DFT results

## Sn2Pb2SO3, freestanding sheet
HSE06@PBE results
calculated band gap: 2.78 eV

## Al3Co2 in C2/m, (100) surface plane, slab thickness = 7.4 Å
DFT (PBEsol) results
calculated band gap: 0.00 eV

## Be5MgB4O12 in P2/m
DFT (PBEsol) results
calculated band gap: 5.17 eV

## GaLiO2 in Pna21, (100) surface plane, slab thickness = 8.1 Å
SCAN results
calculated band gap: 2.35 eV
experiment: bulk GaLiO2 (Pna21): band gap 5.6 eV (powder, optical band gap)

## V2NbSi6 in C222
DFT (PBEsol) results
calculated band gap: 0.00 eV

## BiSbI6 in P312, freestanding sheet, layer number N = 1
PBE0@PBE results
calculated band gap: 3.61 eV

## MoSTe in P63mc
HSE06 hybrid DFT results
calculated band gap: 0.78 eV

## AlN in F-43m
HSE06@PBE results
calculated band gap: 4.61 eV
experiment: band gap 5.34 eV (zinc blende, indirect)

## SnSSe in I41md, (110) surface plane, slab thickness = 10.6 Å
DFT-LDA results
calculated band gap: 0.46 eV
experiment: SnSSe (alloy, P-3m1): band gap 1.59 eV (nanostructure, diffuse reflectance)

## Cu2As in P4/nmm, (001) surface, 17.8 Å film
DFT-LDA results
calculated band gap: 0.00 eV

## PdTiSi2 in Pmc21, (010) surface plane, slab thickness = 9.5 Å
DFT (PBEsol) results
calculated band gap: 0.00 eV

## Hf3Se5S, freestanding sheet
DFT (PBE) results
calculated band gap: 0.70 eV

## 4H-SiC, (10-10) surface plane, d_slab = 10.7 Å, hydrogen termination
HSE06@PBE results
calculated band gap: 3.58 eV
experiment: bulk SiC (4H, P63mc): band gap 3.3 eV (indirect)

## PdPtSe2TeS, freestanding sheet
PBE0@PBE results
calculated band gap: 2.72 eV

## Sr4BiSb in I4mm
DFT (PBE) results
calculated band gap: 0.00 eV

## Al2SeS in P-3m1
r2SCAN meta-GGA results
calculated band gap: 1.54 eV

## C16 CuAl2, (101) surface plane, slab thickness = 9.4 Å
WC results
calculated band gap: 0.00 eV
experiment: bulk CuAl2 (CuAl2 type, I4/mcm): band gap 0 eV (a metal, no gap)

## monoclinic HfO2, (001) surface plane, slab thickness = 10.6 Å
DFT (PBEsol) results
calculated band gap: 4.21 eV
experiment: bulk HfO2 (monoclinic, P21/c): band gap 6.0 eV (approximate)

## Pb3Si2C3 in P3m1, freestanding sheet, layer number N = 1
DFT-LDA results
calculated band gap: 0.00 eV

## low quartz (SiO2), (0001) surface plane, slab thickness = 10.9 Å
PBE0@PBE results
calculated band gap: 6.45 eV
experiment: bulk SiO2 (quartz, P3121): band gap 9.0 eV (approximate)

## open-framework Si (Si24) in Cmcm, (001) surface plane, d_slab = 12.7 Å, hydrogen termination
HSE06 hybrid DFT results
calculated band gap: 1.16 eV
experiment: bulk Si (Si24, Cmcm): band gap 1.35 eV (quasi-direct)

## Al3Ga2P2As3 in Cm, (010) surface plane, slab thickness = 5.9 Å
HSE06@PBE results
calculated band gap: 0.99 eV

## monoclinic WZnO4
r2SCAN meta-GGA results
calculated band gap: 3.10 eV

## Li2O in Fm-3m, (110) surface, 4.9 Å film
DFT (PBE) results
calculated band gap: 2.98 eV
experiment: bulk Li2O (Fm-3m): band gap 8.0 eV (single crystal)